At the SevenNet-l3i5 (machine-learned potential) level, MnCr5 (Cmmm) shows a mean atomic volume of 11.4 Å³ per atom. According to DFT (PBEsol), monoclinic InAlGa4Sc2O12 (#5) (-2% uniaxial strain along [100]) has a mean atomic volume of 11.3 Å³ per atom. At the DFT (PBEsol) level, corundum-type V2O3 (remark: doubtful) shows a mean atomic volume of 9.4 Å³ per atom. Measurements on it find a volume of 9.88 Å³/atom (diffraction). According to MACE-MPA-0 (machine-learned potential), trigonal Sn3Ni2 (#164) has a mean atomic volume of 19.4 Å³ per atom. According to SevenNet-l3i5 (machine-learned potential), rhombohedral Ag2ScNaCl6 (#146) (at 6 GPa) has a mean atomic volume of 21.5 Å³ per atom. According to DFT (PBEsol), trigonal Ga3Mg3Si2SbO14 (#150) has a mean atomic volume of 11.1 Å³ per atom. At the rVV10 level, C9H4IN3S2 (P21/c) (remark: doubtful: it relaxed to a cell whose proportions differ from the given one's by over 8%) shows a mean atomic volume of 13.5 Å³ per atom. According to AM05, spinel Ga2ZnO4 has a mean atomic volume of 10.4 Å³ per atom. According to DFT (PBEsol), pyrite-type PbO2 (+4.5% uniaxial strain along [001]) has a mean atomic volume of 13.1 Å³ per atom. In the lab, unstrained PbO2 (P42/mnm) shows a volume of 13.87 Å³/atom (diffraction). At the HSE06 hybrid DFT level, rhombohedral Ga2Ba3O6 (#167) shows a mean atomic volume of 18.1 Å³ per atom. At the PET-OMat-S (machine-learned potential) level, orthorhombic AuNaS2 (#63) shows a mean atomic volume of 26.7 Å³ per atom. According to HSE06 hybrid DFT, rhombohedral SnCdPb2Te4 (#160) (at 2 GPa) has a mean atomic volume of 30.9 Å³ per atom. According to r2SCAN meta-GGA, hexagonal AlPtMn (#194) has a mean atomic volume of 14.9 Å³ per atom. According to DFT (PBEsol), tetragonal AlNi4La2Si3 (#115) has a mean atomic volume of 16.0 Å³ per atom. At the DFT (PBEsol) level, Mn4Pt2Pd2CoNi3 (I4mm) shows a mean atomic volume of 12.8 Å³ per atom. According to HSE06+D3, hexagonal Xe (#194) has a mean atomic volume of 72.3 Å³ per atom. At the DFT (PBEsol) level, orthorhombic Sn2HgMgCu4Se4Te4 (#38) shows a mean atomic volume of 26.6 Å³ per atom. According to DFT (PBEsol), orthorhombic Al3GaMn (#74) (+1.5% biaxial strain in the (001) plane) has a mean atomic volume of 15.5 Å³ per atom. At the r2SCAN meta-GGA level, tetragonal In4Ti5 (#139) shows a mean atomic volume of 19.0 Å³ per atom. At the DFT-LDA level, cubic NaK2NF6 (#225) shows a mean atomic volume of 12.2 Å³ per atom. At the PET-OMat-S (machine-learned potential) level, monoclinic Ag3P11 (#8) (+1% biaxial strain in the (100) plane) shows a mean atomic volume of 21.1 Å³ per atom. Measurements on unstrained Ag3P11 (Cm) find a volume of 20.31 Å³/atom (diffraction). According to DFT (PBEsol), tetragonal Al2Co4MoTa (#123) (+0.75% biaxial strain in the (001) plane) has a mean atomic volume of 12.6 Å³ per atom. At the MACE-MPA-0 (machine-learned potential) level, monoclinic Sn5CdTe6 (#12) (+2% biaxial strain in the (001) plane) shows a mean atomic volume of 32.6 Å³ per atom. According to DFT-LDA, monoclinic Sn3S2Se (#15) has a mean atomic volume of 24.5 Å³ per atom. At the WC level, cubic perovskite CuLaO3 shows a mean atomic volume of 11.3 Å³ per atom. As measured, CuLaO3 (P4/mmm) has a volume of 11.59 Å³/atom (diffraction). At the HSE06+D3 level, bromoform (CHBr3) (#173) (at 4 GPa) shows a mean atomic volume of 19.7 Å³ per atom. At the PET-OMAD-S+D3(BJ) (machine-learned potential) level, tetragonal zircon VBiO4 (+0.75% uniaxial strain along [001]) shows a mean atomic volume of 14.0 Å³ per atom. Measurements on unstrained VBiO4 (I41/amd) find a volume of 14.63 Å³/atom (diffraction). At the MACE-MPA-0 (machine-learned potential) level, monoclinic Hf2UO6 (#12) shows a mean atomic volume of 14.4 Å³ per atom. According to N12, bcc W has a mean atomic volume of 15.8 Å³ per atom. When it is measured, the volume is 15.85 Å³/atom (298 K, diffraction). According to DFT (PBEsol), tetragonal Cu4Al3 (#139) (-0.5% uniaxial strain along [001]) has a mean atomic volume of 12.7 Å³ per atom. At the r2SCAN meta-GGA level, hexagonal WFeP2 (#187) shows a mean atomic volume of 13.0 Å³ per atom. According to vdW-DF2, rhombohedral Ga3InSb3As (#160) (-1% uniaxial strain along [11-20]) has a mean atomic volume of 32.7 Å³ per atom.